Simulation summary

PET-MAD-S 1.6+D3(BJ) (machine-learned potential) gives ordered GaTe<sub>0.25</sub>Se<sub>0.5</sub>S<sub>0.25</sub> (space group No. 156) an elastic constant C44 of 10.06 GPa and a Poisson's ratio (Hill average) of 0.247.
r2SCAN gives YAg (space group No. 221) an elastic constant C44 of 34.26 GPa, a Poisson's ratio (Hill average) of 0.312, a longitudinal speed of sound in a polycrystal of 4.064 km/s, a transverse speed of sound in a polycrystal of 2.124 km/s and an elastic Debye temperature of 245.8 K. In experiments on YAg (Pm-3m), the C44 is 37.2 GPa (300 K, experiment quoted from Morris et al. 2004).
PET-OMAD-S (machine-learned potential) gives wurtzite HgS (space group No. 186) an elastic constant C44 of 11.20 GPa, a Poisson's ratio (Hill average) of 0.394, a longitudinal speed of sound in a polycrystal of 3.156 km/s, a transverse speed of sound in a polycrystal of 1.320 km/s and an elastic Debye temperature of 151.4 K. Experimentally, HgS (cinnabar, P3121) has a longitudinal speed of sound of 2.4 km/s and a transverse speed of sound of 1.27 km/s. Experimentally, HgS (phase not stated) has a Debye temperature of 152 K (calorimetric, extrapolated to 0 K).
PBE+D3(BJ) predicts that GeSSe (space group P63mc) has an elastic constant C44 of 10.88 GPa and a Poisson's ratio (Hill average) of 0.265.
PET-OMat-S+D3(BJ) (machine-learned potential) predicts that InGa<sub>2</sub>N<sub>3</sub> (space group No. 156) has an elastic constant C44 of 71.35 GPa, a Poisson's ratio (Hill average) of 0.268, a Vickers hardness (empirical estimate) of 12.58 GPa, a longitudinal speed of sound in a polycrystal of 6.426 km/s, a transverse speed of sound in a polycrystal of 3.619 km/s and an elastic Debye temperature of 511.2 K.
SevenNet-0 (machine-learned potential) gives Ga3SbAs2 (space group P3m1) an elastic constant C44 of 15.38 GPa, a Poisson's ratio (Hill average) of 0.324, a Vickers hardness (empirical estimate) of 2.823 GPa, a longitudinal speed of sound in a polycrystal of 3.721 km/s, a transverse speed of sound in a polycrystal of 1.899 km/s and an elastic Debye temperature of 214.8 K.
PBEsol gives Cu (space group Fm-3m) an elastic constant C44 of 92.27 GPa. Experiment gives it a C44 of 75.7 GPa (single crystal, 298 K).
MACE-MPA-0 (machine-learned potential) gives Hf<sub>3</sub>AlC<sub>2</sub> MAX phase an elastic constant C44 of 110.0 GPa, a Poisson's ratio (Hill average) of 0.228, a longitudinal speed of sound in a polycrystal of 5.595 km/s, a transverse speed of sound in a polycrystal of 3.323 km/s and an elastic Debye temperature of 441.5 K.
SevenNet-l3i5 (machine-learned potential) gives LaAgO<sub>2</sub> (space group No. 166) an elastic constant C44 of 9.76 GPa and a Poisson's ratio (Hill average) of 0.385.
EAM (force field) predicts that Fe4PtNi2 (space group R-3m) has an elastic constant C44 of 56.35 GPa.
PET-OMat-S (machine-learned potential) predicts that FeCo<sub>2</sub>Ni (space group No. 123) has an elastic constant C44 of 132.1 GPa, a Poisson's ratio (Hill average) of 0.295, a longitudinal speed of sound in a polycrystal of 5.690 km/s, a transverse speed of sound in a polycrystal of 3.070 km/s and an elastic Debye temperature of 458.5 K.
PBE+D3(BJ) gives Bi<sub>3</sub>Te<sub>2</sub>Se (space group No. 164) (keeping the Bi<sub>3</sub>Te<sub>2</sub>S lattice) an elastic constant C44 of 43.27 GPa.
PBE predicts that Cd<sub>2</sub>HgSTe<sub>2</sub> (space group No. 156) has an elastic constant C44 of 11.28 GPa, a Poisson's ratio (Hill average) of 0.346, a longitudinal speed of sound in a polycrystal of 3.063 km/s, a transverse speed of sound in a polycrystal of 1.486 km/s and an elastic Debye temperature of 154.3 K.
MACE-MPA-0 (machine-learned potential) gives Ti<sub>4</sub>In<sub>2</sub>BO (space group No. 164) an elastic constant C44 of 65.84 GPa.
PET-MAD-S 1.6 (machine-learned potential) gives ordered Ga<sub>0.5</sub>In<sub>0.5</sub>As<sub>0.5</sub>Sb<sub>0.5</sub> (space group No. 156) an elastic constant C44 of 23.24 GPa, a Poisson's ratio (Hill average) of 0.269, a Vickers hardness (empirical estimate) of 4.294 GPa, a longitudinal speed of sound in a polycrystal of 4.038 km/s, a transverse speed of sound in a polycrystal of 2.270 km/s and an elastic Debye temperature of 245.7 K.
PET-OMAD-S (machine-learned potential) predicts that HfMoCAs (space group P3m1) has an elastic constant C44 of 116.2 GPa, a Poisson's ratio (Hill average) of 0.275, a longitudinal speed of sound in a polycrystal of 5.546 km/s, a transverse speed of sound in a polycrystal of 3.088 km/s and an elastic Debye temperature of 423.9 K.
PET-OMat-S (machine-learned potential) predicts that B<sub>2</sub>NP (space group No. 160) has an elastic constant C44 of 184.2 GPa.
Stillinger-Weber (force field) predicts that Hg<sub>2</sub>Zn<sub>5</sub>S<sub>6</sub>Te (space group No. 160) has an elastic constant C44 of 24.76 GPa, a Poisson's ratio (Hill average) of 0.349, a longitudinal speed of sound in a polycrystal of 5.024 km/s, a transverse speed of sound in a polycrystal of 2.418 km/s and an elastic Debye temperature of 286.3 K.
rigid-ion Morse (force field) gives Ba4SrO5 (space group I4/mmm) an elastic constant C44 of 18.58 GPa.
PET-MAD-S 1.6+D3(BJ) (machine-learned potential) predicts that wurtzite GaN (space group P63mc) has an elastic constant C44 of 93.98 GPa, a Poisson's ratio (Hill average) of 0.260, a Vickers hardness (empirical estimate) of 16.60 GPa, a longitudinal speed of sound in a polycrystal of 7.415 km/s, a transverse speed of sound in a polycrystal of 4.221 km/s and an elastic Debye temperature of 623.1 K. In the lab, it shows a C44 of 105 GPa (298 K), a Poisson's ratio of 0.255 (isotropic average of measured elastic constants), a Knoop hardness of 10.8 GPa (wurtzite, 300 K), a longitudinal speed of sound of 7.8 km/s (from the single-crystal elastic constants), a transverse speed of sound of 4.44 km/s (from the single-crystal elastic constants) and a Debye temperature of 600 K (wurtzite).
PBE predicts that Mo<sub>3</sub>Al (space group No. 225) has an elastic constant C44 of 100.8 GPa, a Poisson's ratio (Hill average) of 0.365, a longitudinal speed of sound in a polycrystal of 5.971 km/s, a transverse speed of sound in a polycrystal of 2.756 km/s and an elastic Debye temperature of 370.6 K.
SevenNet-l3i5+D3(BJ) (machine-learned potential) predicts that PI<sub>3</sub> (space group No. 173) has an elastic constant C44 of 6.06 GPa and a Poisson's ratio (Hill average) of 0.251.
MACE-MPA-0 (machine-learned potential) predicts that Hf<sub>3</sub>Si<sub>3</sub>N<sub>8</sub> (space group No. 166) has an elastic constant C44 of 127.4 GPa, a Poisson's ratio (Hill average) of 0.265, a longitudinal speed of sound in a polycrystal of 7.417 km/s, a transverse speed of sound in a polycrystal of 4.193 km/s and an elastic Debye temperature of 625.2 K.
MACE-MPA-0 (machine-learned potential) gives ordered HfGe<sub>0.5</sub>Si<sub>0.5</sub>O<sub>4</sub> (space group No. 82) an elastic constant C44 of 76.56 GPa, a Poisson's ratio (Hill average) of 0.311, a longitudinal speed of sound in a polycrystal of 6.669 km/s, a transverse speed of sound in a polycrystal of 3.494 km/s and an elastic Debye temperature of 535.5 K.